GGA-PBEsol run on trigonal Ag1 Cu1 In2 [#156] (remark: without LO-TO splitting) finished: maximum zone-center phonon frequency (no LO-TO splitting) = 196 cm⁻¹
PET-OMAD-S (machine-learned potential) run on hcp Mg [#194], +1.5% biaxial strain parallel to (10-10) (remark: without LO-TO splitting) finished: maximum zone-center phonon frequency (no LO-TO splitting) = 237 cm⁻¹ [lab value: unstrained Mg (hcp, P63/mmc): highest zone-centre phonon = 7.23 THz (290 K, Γ3+ mode, from force-constant fit to measured phonon data)]
GGA-PBEsol run on cubic Al1 Cu1 [#221] (remark: without LO-TO splitting) finished: maximum zone-center phonon frequency (no LO-TO splitting) = 254 cm⁻¹
LDA run on trigonal ordered SbP1.5As0.5Al [#156] (remark: without LO-TO splitting) finished: maximum zone-center phonon frequency (no LO-TO splitting) = 441 cm⁻¹
GGA-PBEsol run on cubic Ge1 Pb1 [#216] (remark: without LO-TO splitting) finished: maximum zone-center phonon frequency (no LO-TO splitting) = 178 cm⁻¹
MACE-MPA-0 (machine-learned potential) run on Ta2HfC3 [I4/mmm] (remark: without LO-TO splitting) finished: maximum zone-center phonon frequency (no LO-TO splitting) = 640 cm⁻¹
PET-OMAD-S (machine-learned potential) run on AlB2-type ScB2 [P6/mmm] (remark: without LO-TO splitting) finished: maximum zone-center phonon frequency (no LO-TO splitting) = 767 cm⁻¹
MACE-MPA-0 (machine-learned potential) run on trigonal Ag1 Ni1 Sn2 [#164] (remark: without LO-TO splitting) finished: maximum zone-center phonon frequency (no LO-TO splitting) = 182 cm⁻¹
GGA-PBEsol run on wurtzite ZnS [P63mc] (remark: without LO-TO splitting) finished: maximum zone-center phonon frequency (no LO-TO splitting) = 338 cm⁻¹ [lab value: ZnS (F-43m): highest zone-centre phonon = 276.9 cm⁻¹ (inelastic neutron scattering at room temperature)]
LDA run on rock-salt PbSe [Fm-3m] (remark: without LO-TO splitting) finished: maximum zone-center phonon frequency (no LO-TO splitting) = 56 cm⁻¹ [lab value: zone-centre TO phonon = 44 cm⁻¹ (NaCl type, 77 K)]
GGA-PBEsol run on w-BN [P63mc] (remark: without LO-TO splitting) finished: maximum zone-center phonon frequency (no LO-TO splitting) = 1117 cm⁻¹ [lab value: BN (hexagonal, P63/mmc): highest zone-centre phonon = 1370 cm⁻¹ (Lorentz oscillator parameters from literature infrared data)]
GGA-PBEsol run on cubic CdF2, 5 GPa (remark: without LO-TO splitting) finished: maximum zone-center phonon frequency (no LO-TO splitting) = 328 cm⁻¹ [lab value: CdF2 (Fm-3m) at ambient pressure: highest zone-centre phonon = 315 cm⁻¹ (300 K, Raman scattering)]